ScInTeSe [Pm] (1/1 superlattice) was studied in DFT-HSE06 (remark: doubtful: it includes the strain energy of another functional's geometry), where its heat of formation equals -1.16 eV/atom.

Within SevenNet-l3i5 (machine-learned potential), ordered ScHf0.5Ti0.5RuCo [P4mm] (1/1 superlattice) is found to have a heat of formation of -0.59 eV/atom.

Within MS0, ordered ScHf2As0.5P0.5 [C2/m] (2/2 superlattice) (remark: doubtful: it includes the strain energy of another functional's geometry) is found to have a heat of formation of -0.70 eV/atom.

Within DFT-r2SCAN, Pt2Ni [I4/mmm] is found to have a density of states within about 0.4 eV of the Fermi energy of 0.881 states/eV per atom, a spin polarization P close to the Fermi level of -46.50 %, a largest atomic spin magnetic moment of 1.074 μB and an orbital magnetic moment of the most magnetic element of 0.020 μB.

Within DFT-HSE06, BaSrO2 [P-6m2] (3 + 3 superlattice) is found to have a calculated electronic band gap of 3.96 eV.

Within DFT-PBEsol, TaMoRh2 [P4/mmm] (1/1 superlattice) is found to have a density of states within about 0.4 eV of the Fermi energy of 0.707 states/eV per atom, a VRH shear modulus G of 121.3 GPa, a modulus of elasticity (Hill average) of 317.8 GPa, an elastic stiffness c11 of 506.9 GPa, an elastic stiffness c12 of 126.0 GPa and an elastic stiffness c13 of 193.3 GPa.

AgAuP2O4 [Pm] (2 + 2 superlattice) was studied in HSE06+D3, where its crystal density equals 5.743 g/cm^3, its average distance from each atom to its closest neighbor equals 1.694 Å, its lattice parameter a equals 5.316 Å, its lattice parameter b equals 2.734 Å, its c-axis lattice parameter equals 17.15 Å and its β (conventional cell) equals 91.94 degrees.

BaLaCuS3 [P2_1/m] was studied in DFT-HSE06, where its volume per atom equals 26.3 Å^3/atom.

Within PET-OMat-S (machine-learned potential), Nb2CoIrSi2 [P-4m2] (2/2 superlattice) is found to have a VRH shear modulus G of 91.42 GPa, a modulus of elasticity (Hill average) of 236.0 GPa, an isotropic Poisson ratio (VRH) of 0.291, a vL (polycrystal) of 6.091 km/s, an aggregate shear-wave velocity VS of 3.308 km/s and a ΘD (elastic) of 433.1 K.

Within DFT-PBEsol, Co4LiGaGe2 [P4/nmm] (2/2 superlattice) is found to have a density of states within about 0.4 eV of the Fermi energy of 0.571 states/eV per atom, a spin polarization P close to the Fermi level of 4.93 % and a largest atomic spin magnetic moment of 0.375 μB.

Within DFT-r2SCAN, U2SbAsSe2 [P2_1/m] (2/2 superlattice) is found to have a heat of formation of -1.28 eV/atom.

A sheet of MnSeTe (bilayer, one layer rotated by 180°, Se directly above Se) was studied in r2SCAN+rVV10, where its magnetization M equals 1.02 μ_B/atom.

EuCuSeF [P4/nmm] was studied in SevenNet-0 (machine-learned potential), where its heat of formation equals -1.98 eV/atom.

Within DFT-r2SCAN, Mo2AlN [P-6m2] is found to have a heat of formation of -0.35 eV/atom.

HfFe2Al [Fm-3m] was studied in PBEsol+DMFT, where its maximum long-time d-shell magnetic moment in the paramagnetic phase equals 0.442 μB, its largest instantaneous d-shell moment m_inst equals 1.712 μB and its quasiparticle mass enhancement equals 1.530.

Au3InBi2 [I4/mmm] was studied in DFT-HSE06 (remark: doubtful: it includes the strain energy of another functional's geometry), where its heat of formation equals 0.00 eV/atom.

Zn4Ga2MgAl [C2/m] (1/1 superlattice) was studied in optB88-vdW (remark: doubtful: it includes the strain energy of another functional's geometry), where its heat of formation equals 0.01 eV/atom.

Within DFT-r2SCAN, IrCo3 [Imm2] is found to have a lattice parameter a of 2.609 Å, a lattice parameter b of 8.205 Å, a c-axis lattice parameter of 4.398 Å, a crystal density of 13.02 g/cm^3, an average distance from each atom to its closest neighbor of 2.501 Å and a mean separation ⟨d⟩ between cobalt and its 12 closest neighbors of 2.553 Å.

SrC2 [C2/m] was studied in DFT-HSE06, where its calculated electronic band gap equals 3.73 eV.

Within DFT-PBEsol, ordered CrCoSi0.5Ge0.5 [P-6m2] (3/3 superlattice) is found to have a crystal density of 7.794 g/cm^3, an average distance from each atom to its closest neighbor of 2.361 Å, a lattice parameter a of 4.004 Å, a c-axis lattice parameter of 14.85 Å, a mean separation ⟨d⟩ between germanium and its 11 closest neighbors of 2.530 Å and a mean separation ⟨d⟩ between silicon and its 11 closest neighbors of 2.492 Å.

Within PBEsol+DMFT, TiRu [P4/nmm] is found to have a maximum long-time d-shell magnetic moment in the paramagnetic phase of 0.087 μB, a largest instantaneous d-shell moment m_inst of 1.591 μB and a quasiparticle mass enhancement of 1.161.

Within DFT-r2SCAN, ordered YCd0.5Zn0.5 [Pmma] is found to have a heat of formation of -0.41 eV/atom.

Within r2SCAN+SOC, AuIn2 [P6_3/mmc] is found to have a density of states within about 0.4 eV of the Fermi energy of 0.359 states/eV per atom.

Within DFT-r2SCAN, ordered Ba0.5Sr0.5Se0.25S0.25Te0.5 [Pm] (2/2 superlattice) is found to have a direction-averaged hole mass mh (harmonic mean) of 0.504 m_e.

Within DFT-HSE06, Sn4SPoTe2 [Fmm2] (remark: doubtful: it includes the strain energy of another functional's geometry) is found to have a heat of formation of -0.24 eV/atom.

RuInSn [P4/nbm] (2/2 superlattice) was studied in DFT-r2SCAN, where its crystal density equals 9.108 g/cm^3, its average distance from each atom to its closest neighbor equals 2.762 Å, its lattice parameter a equals 6.407 Å, its c-axis lattice parameter equals 11.89 Å, its mean separation ⟨d⟩ between tin and its 15 closest neighbors equals 3.273 Å and its mean separation ⟨d⟩ between indium and its 15 closest neighbors equals 3.390 Å.

Within DFT-PBEsol, Sr3Ca3Sn2O [P-3m1] (2/2 superlattice) is found to have an elastic stiffness c44 of 13.91 GPa, an isotropic Poisson ratio (VRH) of 0.238, a vL (polycrystal) of 3.961 km/s, an aggregate shear-wave velocity VS of 2.322 km/s and a ΘD (elastic) of 251.8 K.

Within HSE12, CaMgLa2Ga8 [P-4m2] (2/2 superlattice) is found to have a volume per atom of 21.2 Å^3/atom.

Within DFT (LDA), Ti3Zn [Pm-3m] (remark: doubtful: it includes the strain energy of another functional's geometry) is found to have a heat of formation of -0.13 eV/atom.

Within DFT-r2SCAN, marcasite OsN2 is found to have a compression modulus of 385 GPa. In experiments on it, the bulk modulus is 358 GPa (synchrotron XRD in diamond-anvil cell).

Within DFT-HSE06, Pd4AgAuSn2 [P4/mmm] (1/1 superlattice) (remark: doubtful: it includes the strain energy of another functional's geometry) is found to have a heat of formation of -0.53 eV/atom.

ZrHfO4 [I41/a] was studied in DFT-r2SCAN (remark: doubtful: a label or description may not fit the structure that was computed), where its strong optical absorption onset E_onset at 10 μm⁻¹ equals 5.138 eV, its reflectance at 589 nm equals 14.82 %, its refractive index n (λ = 589 nm) equals 2.252, its optical extinction coefficient at a wavelength of 589 nm equals 0.000, its refractive index n (λ = 193 nm) equals 3.030 and its optical extinction coefficient at a wavelength of 193 nm equals 0.762.